Calculated properties

With r2SCAN, from the optical spectrum, we obtain for HfTaRe2 [Fm-3m] a plasma energy of the free electrons of 6.72 eV.
Calculations on Ta3WTe2S6 [Imm2] with r2SCAN, from the optical spectrum yield a plasma energy of the free electrons of 2.18 eV.
With r2SCAN, from the optical spectrum, we obtain for GaTa4Si [P4/mcc] a plasma energy of the free electrons of 3.42 eV.
With r2SCAN, from the optical spectrum, we obtain for ThCoC2 [Amm2] a plasma energy of the free electrons of 3.02 eV.
Calculations on Ga6Cu3Ca2 [P-62m] with r2SCAN, from the optical spectrum yield a plasma energy of the free electrons of 4.12 eV.
Calculations on PdBaSi3 [I4mm] with r2SCAN, from the optical spectrum yield a plasma energy of the free electrons of 5.02 eV.
With r2SCAN, from the optical spectrum, we obtain for C49-titanium disilicide a plasma energy of the free electrons of 3.32 eV. Measurements on TiSi2 (Fddd) find a plasma energy of 4.2 eV (Drude fit to optical constants).
With r2SCAN, from the optical spectrum, we obtain for In2Mg5 [Ibam] a plasma energy of the free electrons of 5.26 eV.
Calculations on PdRh3La6 [P2_1/m] with r2SCAN, from the optical spectrum yield a plasma energy of the free electrons of 1.88 eV.
With r2SCAN+rVV10, from the optical spectrum, we obtain for LiSr3Sn [Cmcm] a plasma energy of the free electrons of 2.03 eV.
With r2SCAN, from the optical spectrum, we obtain for Y2Mn5Co12 [R-3m] a plasma energy of the free electrons of 2.95 eV.
Calculations on LiYB12 [Fm-3m] with r2SCAN, from the optical spectrum yield a plasma energy of the free electrons of 1.61 eV.
With r2SCAN, from the optical spectrum, we obtain for Bi4Sb3Te [Pm] a plasma energy of the free electrons of 5.63 eV.
Calculations on ZnNi3Si2 [P1] with r2SCAN, from the optical spectrum yield a plasma energy of the free electrons of 3.40 eV.
Calculations on Ti4SiC2 [Cmcm] (wavelength: 633, thickness: 10) with r2SCAN, from the optical spectrum yield a plasma energy of the free electrons of 2.21 eV.
Calculations on Cu4Zr3Si2 [P-62m] with r2SCAN, from the optical spectrum yield a plasma energy of the free electrons of 2.12 eV.